Computed values

Calculations on MgIrZn2 (I4/mmm) with MS-PBEl yield a calculated band gap of 0.00 eV.
Calculations on the (110) surface of GdNbO4 (C2/c) (9.6 Å film) with DFT-HSE06 yield a calculated band gap of 4.94 eV. In the lab, bulk GdNbO4 (monoclinic fergusonite, C2/c) shows a band gap of 4.93 eV (powder, UV-vis diffuse reflectance).
With HISS+SOC, we obtain for SrPtO$_{3}$(110) (Cmcm) (9.2 Å thick film) a calculated band gap of 2.54 eV.
With DFT-HSE06, we obtain for Ba$_{2}$Au$_{6}$AgZn(010) (C2/m) (6.9 Å thick film) a calculated band gap of 0.00 eV.